Task: estimate the r2SCAN result for CsPr(CO3)2 (space group P-1).
Answer: volume 15 Å³ per atom
Experiment gives CsPr(CO3)2 (P-1) a volume of 14.95 Å³/atom (diffraction).

Task: estimate the r2SCAN result for Hf4PtGa (space group P4/mcc).
Answer: states at the Fermi level 1.01 per eV per atom

Q: What does r2SCAN give for HfZr3Zn8 (space group P3m1)?
A: The elastic constant (C11) is 214 GPa, the elastic constant (C12) is 66.7 GPa, the elastic constant (C13) is 69.1 GPa, the elastic constant (C33) is 203 GPa, the elastic constant (C44) is 72.1 GPa and the elastic constant (C14) is 0.5 GPa.

Task: estimate the r2SCAN result for Ag₃Zn₂Ga (space group Cmcm).
Answer: interband ε2 (3 eV) 6.9 and interband ε2 (5 eV) 3.1